DFT results

| formula | space group | functional | result | measured |
|---|---|---|---|---|
| CdH6IrLi | F-43m, No. 216 | DFT-r2SCAN | bulk modulus B 66 GPa | - |
| BaGa4Te5 | C2/m, No. 12 | r2SCAN+rVV10 | magnetization M 0.0 Bohr magnetons per atom | - |
| Ce2Pt | Pnma, No. 62 | DFT-r2SCAN | atomic volume 27 Å^3/atom | - |
| KTl | P63/m, No. 176 | the learned potential PET-MAD, at its own relaxed structure and not DFT's | V_0 (MLIP-relaxed structure) 53.04 Å^3/atom; MLFF-predicted E_form after MLFF relaxation -0.111 eV per atom; ML-potential decomposition energy (negative if stable, all structures relaxed with the same potential) 94 meV per atom | KTl (Cmce): formation enthalpy -13.5 kcal/mol (298 K) |
| Hf2OsSi | Fm-3m | DFT-r2SCAN | magnetization M 0.0 Bohr magnetons per atom | - |
| Co5H3 | C2/m, No. 12 | DFT-r2SCAN | max. atomic moment 1.69 μ_B; magnetisation μ_0M 1.53 T; magnitude of the spin polarization at the Fermi level 64 %; energy change from FM to the most stable non-FM ordering 92 meV per magnetic atom | - |
| KBO2 | I-42d | DFT-PBE | calculated E_g 6.3 eV | - |
| CGd2I2 | P-3m1, No. 164 | r2SCAN+rVV10 | atomic volume 28 Å^3/atom | - |
| VOF | Pca21 | DFT-r2SCAN | max. atomic moment 1.54 μ_B; magnetisation μ_0M 0.72 T; energy change from FM to the most stable non-FM ordering 4 meV per magnetic atom | - |
| O28Rb6V11 | P1, No. 1 | DFT-r2SCAN | heat of formation -2.6 eV per atom | - |
| CsFeO2 | I-42d | r2SCAN linear response, mean field | mean-field Néel temperature T_N from linear-response theory 1718 K | - |
| Na3InCl6 | Cmcm | DFT-HSE06 | calculated E_g 5.0 eV | - |
| GePd3 | Pnma, No. 62 | DFT-r2SCAN | mass density 10.74 g/cc; decomposition energy ΔE_d (compound minus competing phases) -9 meV per atom; cohesive energy 4.48 eV per atom; density of states at the Fermi level 0.19 per eV per atom | - |
| Ba3MnNb2O9 | P-3m1, No. 164 | r2SCAN+U | heat of formation -3.2 eV per atom | - |
| Bi2Sn | R-3m, No. 166 | DFT-r2SCAN | heat of formation 0.1 eV per atom | - |
| BaI3Rb | R-3, No. 148 | r2SCAN+rVV10 | mass density 3.74 g/cc; decomposition energy ΔE_d (compound minus competing phases) 76 meV per atom; cohesive energy 3.36 eV per atom | - |
| H2IBrO2 | P1 | r2SCAN+D4 | heat of formation -0.3 eV per atom | - |
| BCClSr | Cmce, No. 64 | DFT-r2SCAN | bulk modulus B 66 GPa | - |
| BaMn2O6Th | P4/mmm, No. 123 | DFT-r2SCAN | max. atomic moment 3.35 μ_B; magnetisation μ_0M 0.77 T; magnitude of the spin polarization at the Fermi level 100 %; energy change from FM to the most stable non-FM ordering 8 meV per magnetic atom | - |
| Pd2Rh2V | Cmmm, No. 65 | DFT-r2SCAN | shear modulus G 108 GPa; elastic modulus 278 GPa | - |
| NaPd3Si2 | Imm2 | DFT-r2SCAN | heat of formation -0.6 eV per atom | - |
| GaO4Ta | Pca21, No. 29 | HSEsol | magnetization M 0.0 Bohr magnetons per atom | - |
| Gd2Os9Ta9 | I4/m, No. 87 | DFT-r2SCAN | magnetization M 0.7 Bohr magnetons per atom | - |
| Fe6Ge6Li | P6/mmm, No. 191 | DFT-r2SCAN | mass density 7.31 g/cc; cohesive energy 4.16 eV per atom; density of states at the Fermi level 0.409 per eV per atom | Fe6Ge6Li (hexagonal, P6/mmm): density 7.21 g/cm³ (directly measured, not X-ray density) |
| FeO3Sr | R-3m, No. 166 | DFT-r2SCAN | energy change from FM to the most stable non-FM ordering 6 meV per magnetic atom | - |
| Li4NiPtSb2 | I-42d, No. 122 | DFT-r2SCAN | mass density 7.31 g/cc; decomposition energy ΔE_d (compound minus competing phases) 29 meV per atom; cohesive energy 3.33 eV per atom; density of states at the Fermi level 0.36 per eV per atom | - |
| BaMg2Bi2 | P-3m1 | HSEsol | atomic volume 33 Å^3/atom | volume 33.63 Å³/atom (diffraction) |
| Cu2O4W | Fmm2, No. 42 | DFT-r2SCAN | mass density 6.75 g/cc; decomposition energy ΔE_d (compound minus competing phases) 31 meV per atom | - |
| CoF3 | Ibam | r2SCAN+U | largest altermagnetic band splitting 0.30 eV; average altermagnetic spin splitting 0.061 eV; energy of the lowest non-altermagnetic order relative to the lowest altermagnetic order 59.1 meV per magnetic atom | - |
| CCsO4Pb | P-6, No. 174 | DFT-r2SCAN | mass density 5.71 g/cc; decomposition energy ΔE_d (compound minus competing phases) 88 meV per atom; cohesive energy 4.68 eV per atom; density of states at the Fermi level 0.07 per eV per atom | - |
| CuS2Tm | Pnma, No. 62 | r2SCANh | atomic volume 20 Å^3/atom | volume 20.40 Å³/atom (diffraction) |
| CuF4Li | P21212, No. 18 | DFT-r2SCAN | max. atomic moment 1.16 μ_B; magnetisation μ_0M 0.00 T; energy change from FM to the most stable non-FM ordering -84 meV per magnetic atom | - |